Calculated properties

formula; space group; system; expt.; theory; remark; theoretical band gap [eV]
FeCo2Ga; Fm-3m; -0.75% uniaxial strain along [111]; unstrained FeCo2Ga (Fm-3m): band gap = 0 eV (metallic, no gap); DFT (r2SCAN); -; 0.00
Cs2SeI4; I4/mmm, #139; -3% biaxial strain parallel to (001); -; hybrid DFT (HSE06); -; 2.26
In2GaAl2P5; R3m, #160; -; -; hybrid DFT (HSE06); -; 1.96
Ca2MgF6; I4/mmm, #139; -; -; HISS; -; 9.83
MgZn2In2Se6; P1, #1; +2% biaxial strain parallel to (100); -; revPBE0; -; 2.64
Sn3SeS5; R3, #146; -; -; GW (G₀W₀@r²SCAN); -; 2.32
fluorite-type CoSi2; Fm-3m; +2.25% shear strain between [110] and [001]; -; DFT (LDA); -; 0.00
Li2Al2SeTe3; P3m1, #156; at the lattice parameters of In2Al2SeTe3; -; r²SCAN+rVV10; doubtful: the gap is so narrow that the bands may be crossed or inverted; 0.11
A-type gadolinium(III) oxide; -; [1-100]–[0001] shear strain: +3.38%; unstrained Gd2O3 (bixbyite, Ia-3): band gap = 5.3 eV; DFT-PBEsol; -; 2.95
SrCaSe4; P2/c, #13; -; -; DFT (r2SCAN); -; 1.31
ZrNbTa2Ge2; P4mm, #99; -; -; hybrid DFT (HSE06); -; 0.00
coesite (SiO2); C2/c; -1% biaxial strain in the (010) plane; unstrained SiO2 (phase not stated): band gap = 9.0 eV (300 K); hybrid DFT (HSE06); -; 7.73
orthorhombic chromium monoboride; -; [100]–[010] shear strain: +3.6%; unstrained CrB (orthorhombic, Bf type, Cmcm): band gap = 0 eV (metallic, no gap); rev-vdW-DF2; -; 0.00
SrCaLaTaO6; Cm, #8; -; -; DD-PBE0; -; 5.81
BeZnTe2; P-4m2, #115; +0.75% strain applied along the [001] axis; -; DSH; -; 2.78
Cd2HgZnS4; Pmm2, #25; -; -; DFT-PBEsol; -; 0.68